Simulation summary

Task: estimate the r2SCAN+U result for mullite-type Mn₂O₅Pr.
Answer: V/N 11.8 Å3/atom
When it is measured, the volume is 11.60 Å³/atom (diffraction).

Task: estimate the r2SCAN+U result for trigonal iron(II) titanate in P-31c.
Answer: V/N 10.7 Å3/atom
Measurements on FeTiO3 (R-3) find a volume of 10.53 Å³/atom (diffraction).

Q: What does r2SCAN meta-GGA give for tetragonal B₄C₄SrTh in P4/m (spin-unpolarized)?
A: The shear modulus is 123 GPa and the Young's modulus E is 297 GPa.

Q: What does DFT (PBE) give for hexagonal BGd₃Si₅ in P-62m?
A: The formation energy is -0.58 eV per atom.

Q: What does r2SCAN meta-GGA give for Sr3Co3O8 in P-3?
A: The formation energy is -2.02 eV per atom.

Q: What does DFT (PBE) give for orthorhombic MnPdSiSr₂ in Cmcm?
A: The total magnetic moment per atom is 0.00 μ_B/atom.

Q: What does HSE06 hybrid DFT give for FeTcO4 in C2/m?
A: The HSE06 band gap is 0.00 eV.

Task: estimate the r2SCAN meta-GGA result for rhombohedral N₂S₄Sc₃Zr₃ in R3m.
Answer: formation energy -1.95 eV per atom

Q: What does DFT (PBE) give for LiNbO3-type LiOsO3 in R3c?
A: The V/N is 10.0 Å3/atom.

Task: estimate the r2SCAN meta-GGA result for W3MoB4 in Amm2.
Answer: total magnetic moment per atom 0.00 μ_B/atom

Q: What does r2SCAN meta-GGA give for orthorhombic barium zirconium selenide in Pnma?
A: The K0 is 63 GPa.

Task: estimate the r2SCAN meta-GGA result for tetragonal AsLaZr in I4/mmm (spin-unpolarized).
Answer: formation energy -1.11 eV per atom